{"compound": "C7H6FN3O4S2", "space_group": "No. 1", "method": "HSE06+D3", "remark": "doubtful", "harmonic average of the effective mass of holes over crystal directions [mₑ]": 5.894}
{"compound": "Sc2TeS", "space_group": "P4/mmm", "method": "PBEsol", "compression modulus [GPa]": 83}
{"compound": "TiW6Al", "space_group": "No. 123", "method": "MACE-MPA-0 (machine-learned potential)", "elastic stiffness c44 [GPa]": 98.87, "Poisson's ratio (Hill)": 0.345, "polycrystalline longitudinal elastic wave velocity v_l [km s⁻¹]": 5.068, "polycrystalline transverse sound velocity [km s⁻¹]": 2.463, "θ_D^el [K]": 328.1}
{"compound": "K2Ga2As3", "space_group": "No. 14", "system": "+1.5% uniaxial strain parallel to [100]", "method": "HSE06", "atomic volume [A^3/atom]": 26.7, "measured": "unstrained K2Ga2As3 (P21/c): volume 25.95 Å³/atom (diffraction)"}
{"compound": "ordered Cd0.5Hg0.5S", "space_group": "No. 33", "method": "DD-r2SCANH+SOC", "computed E_g (direct) [eV]": 1.519}
{"compound": "Co4ZnIn3", "space_group": "No. 123", "method": "OFR2", "remark": "doubtful: it includes the strain energy of another functional's geometry", "formation energy from the elements [eV/atom]": 0.11}
{"compound": "WNb3Se8", "space_group": "No. 187", "method": "HSE06+D3(BJ)", "computed energy band gap [eV]": 0.00}
{"compound": "In4SnSe8", "space_group": "R3m", "system": "+3% uniaxial strain along [1-100]", "method": "PBEsol", "DOS near E_F (about ±0.4 eV) [states/eV per atom]": 0.343, "strain energy [meV/atom]": 2.184, "uniaxial tensile stress (negative in compression) [GPa]": 0.880}